1. 2H-ZnSe, +0.75% biaxial strain in the (0001) plane: DFT-PBE E_strain 1.183 meV per atom, mean biaxial stress (tension positive) 0.992 GPa
2. 3R-MoSSe (R3m), at 3 GPa: PBE+D3(BJ) theoretical energy band gap 0.5 eV; vs experimental value: MoSSe (P3m1): band gap 1.96 eV (film, 1 layer, 13 K, scanning tunnelling spectroscopy)